Calculated properties

Compound & Space group & System & Method & Remark & Volume per atom [Å3/atom] & expt. \\
\hline
Co6 Mn1 Pt1 & P4/mmm & - & SevenNet-0 (machine-learned potential) & - & 11.6 & - \\
Ti2CN & Imm2 & - & DFT (PBE) & - & 10.3 & - \\
Co1 Ge1 Pt3 Si3 & Pm & - & r2SCAN meta-GGA & - & 14.5 & - \\
Co9 Fe1 & P$\bar{6}$m2 & at p = 3 GPa & DFT (PBE) & - & 10.7 & - \\
C1 Hf1 N3 Zr3 & R3m & +1.2% (0001) biaxial strain & DFT (PBE) & - & 12.5 & - \\
Hf1 O8 Ti2 Zr1 & C222 & +1% strain applied along the [010] axis & DFT (PBEsol) & - & 12.7 & - \\
HfWCSi & R3m & +0.8% biaxial strain in the (0001) plane & r2SCAN meta-GGA & - & 14.3 & - \\
delafossite AgScO$_{2}$ & R$\bar{3}$m & - & SevenNet-0 (machine-learned potential) & - & 14.2 & - \\
Ge2 Si2 Ti3 V1 & Pmmm & at p = 12 GPa & PET-OMAD-S (machine-learned potential) & - & 13.4 & - \\
ScBa2BiO6 & P4/mmm & +4.5% biaxial strain in the (001) plane & PET-OMat-S (machine-learned potential) & - & 16.6 & - \\
rock-salt InN & Fm$\bar{3}$m & - & DFT-LDA & - & 12.4 & InN (P63mc): volume 15.39 Å³/atom (diffraction) \\
Al1 Nb1 O6 Sr2 & P4/mmm & +1.6% (001) biaxial strain & DFT-LDA & - & 11.9 & - \\
C2 Cu1 O6 Sb1 & R$\bar{3}$ & at p = 1.5 GPa & PET-MAD-S 1.6 (machine-learned potential) & - & 11.0 & - \\
B1 Fe1 & Cmcm & - & MACE-MPA-0 (machine-learned potential) & - & 7.8 & B1 Fe1 (Pnma): volume 8.23 Å³/atom (300 K, diffraction) \\
Co2 Hf1 Si1 & P4/mmm & +1% strain applied along the [110] axis & CHGNet 0.3.0 (machine-learned potential) & doubtful: it relaxed to a cell whose proportions differ from the given one's by over 8% & 13.2 & - \\
Ba1 Cd1 F1 P1 & P4/nmm & - & DFT (PBEsol) & - & 21.7 & - \\